Simulation summary

* BaLa2FeO6 in R-3, no. 148: rSCAN total magnetic moment per atom 0.40 μB per atom
* TiZr2Ta5Si4 in Cmm2, -2% uniaxial strain along [010]: r2SCAN lattice parameter a 5.137 Å, lattice parameter b 8.775 Å, unit-cell parameter c 8.788 Å, ρ_calc 10.46 g/cm³, mean nearest-neighbour distance 2.627 Å, shortest Si–neighbor distance in the first coordination shell 2.569 Å
* ordered Hf0.4Zr0.6S2, 2D sheet: PET-MAD-S 1.6 (machine-learned potential) (remark: without LO-TO splitting) maximum zone-center phonon frequency (no LO-TO splitting) 343 1/cm
* B2NAs in P3m1, no. 156: LDA stiffness matrix element C44 132.2 GPa
* NiAs-type NbS, +3% biaxial strain in the (0001) plane: MS2 calculated bandgap energy 0.00 eV
* WN in C2/m, no. 12: PBEsol N(E) within ~0.2 eV of E_F 0.200 states/eV per atom, mean Fermi speed 6.153 10⁵ m/s, total energy with respect to the NiAs structure type 133.2 meV atom⁻¹
* V2OsO6 in P42/mnm, no. 136: r2SCAN total magnetic moment per atom 0.54 μB per atom
* B3 AlSb, at 3 GPa: LDA (remark: without LO-TO splitting) maximum zone-center phonon frequency (no LO-TO splitting) 340 1/cm [measured: AlSb (F-43m) at ambient pressure: highest zone-centre phonon = 319 cm⁻¹ (infrared reststrahlen reflectivity)]
* V3S4 in P63/m, no. 176: PBE N(E) within ~0.4 eV of E_F 0.604 states/eV per atom
* ScHf2TaO8 in I-4, no. 82: MACE-MPA-0 (machine-learned potential) volume 11.2 Å³/atom
* CSi3 in R-3m, no. 166: LDA N(E) within ~0.2 eV of E_F 0.290 states/eV per atom, G_Hill 35.59 GPa, isotropic Young's modulus in the Voigt–Reuss–Hill (VRH) scheme 97.89 GPa, stiffness matrix element C11 253.7 GPa, stiffness matrix element C12 102.8 GPa, stiffness matrix element C13 64.02 GPa
* ordered Si0.5Ge0.5 in R3m, no. 160, -0.5% biaxial strain in the (0001) plane: PET-MAD-S 1.6 (machine-learned potential) (remark: without LO-TO splitting) maximum zone-center phonon frequency (no LO-TO splitting) 468 1/cm [measured: Si0.5Ge0.5 (diamond-type random alloy, Fd-3m): highest zone-centre phonon = 490 cm⁻¹ (film, 300 K, Raman scattering)]
* ordered Ga0.75Al0.25P in P3m1, no. 156, on the lattice of Ga3AlAs4: r2SCAN conduction-band effective mass 0.13 mₑ
* Li2TaNbO6 in R3, -2.25% biaxial strain in the (11-20) plane: LAK conduction-band effective mass 1.10 mₑ
* Sn2GeSiO8 in P2/m, no. 10: r²SCAN+D3(BJ) volume 10.2 Å³/atom
* MgCdZn2O4 in P3m1, no. 156: SevenNet-l3i5 (machine-learned potential) (remark: without LO-TO splitting) maximum zone-center phonon frequency (no LO-TO splitting) 560 1/cm